Computed values

CaO6Sn2Sr (P4/mmm, No. 123) by PBE → bulk modulus B 146 GPa
IrNi4Si10 (Immm) by PET-OMat-S (machine-learned potential) → bulk modulus B 158 GPa
AuCuI2 (P3m1, No. 156) by WC → bulk modulus B 40 GPa
Ag3Cu3Al2 (Pmm2) by PET-OMat-S (machine-learned potential) → bulk modulus B 109 GPa
WC-type chromium monocarbide by MACE-MPA-0 (machine-learned potential) → bulk modulus B 291 GPa
rock-salt PbSe (Fm-3m) by LDA → bulk modulus B 59 GPa; vs experiment: bulk modulus 47.9 GPa (rock salt, 298 K, high-pressure neutron powder diffraction)
ZnHgSSe (R3m) by Stillinger-Weber (force field) → bulk modulus B 71 GPa
ordered In0.5Ga0.5P (P3m1, No. 156) by PBE → bulk modulus B 65 GPa
Fe4PtPdNi2 (Pmm2) by EAM (force field) → bulk modulus B 155 GPa
B1 lithium bromide by r2SCAN → bulk modulus B 28 GPa; vs experiment: bulk modulus 23.8 GPa (NaCl structure, 298 K, adiabatic)
ordered Ta0.5Nb0.5O2 (Cmmm, No. 65) by MACE-MPA-0 (machine-learned potential) → bulk modulus B 227 GPa
Cu2InGaO4 (P-3m1) by PBE → bulk modulus B 130 GPa
CdS (P63mc), on the lattice of CdSe by Stillinger-Weber (force field) → bulk modulus B 45 GPa; vs experiment: unstrained CdS (wurtzite, P63mc): bulk modulus 62 GPa (298 K)
Al3As6Ga2In (P31m, No. 157) by MACE-MPA-0 (machine-learned potential) → bulk modulus B 68 GPa
Pt (Fm-3m) by EAM (force field) → bulk modulus B 281 GPa; vs experiment: bulk modulus 276.4 GPa (300 K)
BaNb2O6Sr (P4/mmm, No. 123) by LDA → bulk modulus B 206 GPa
CrN2Ta (P-6, No. 174) by SevenNet-0 (machine-learned potential) → bulk modulus B 168 GPa
Hf2LaNaO6 (P4/mmm, No. 123) by PBEsol → bulk modulus B 180 GPa
B1 scandium antimonide by LDA → bulk modulus B 77 GPa; vs experiment: bulk modulus 58 GPa
2H-WTe2 (P63/mmc) by rev-vdW-DF2 → bulk modulus B 40 GPa
tantalum monocarbide (P63/mmc, No. 194) by PET-OMat-S (machine-learned potential) → bulk modulus B 241 GPa; vs experiment: TaC (Fm-3m): bulk modulus 330 GPa
AsIn3P2 (Cm, No. 8) by GFN1-xTB (tight binding) → bulk modulus B 62 GPa
AlMoRu2 (Fm-3m, No. 225), at the lattice parameters of MoCo2Al by LDA → bulk modulus B 482 GPa
ordered Sc0.5Al0.5N (R-3m, No. 166) by PET-MAD-S 1.6 (machine-learned potential) → bulk modulus B 219 GPa